Compound	Symmetry	Theory	Volume [Å³ per atom]	experimental value
VRuRh$_6$	P4/mmm, no. 123	r2SCAN	13.7	-
Tb3Al	Pm-3m	r2SCAN	26.9	-
PtAl$_2$	Pnma, no. 62	r2SCAN	15.4	PtAl2 (Fm-3m): volume = 17.20 Å³/atom (diffraction)
Sr2Ti2O5	Cc	r2SCAN+U	14.2	-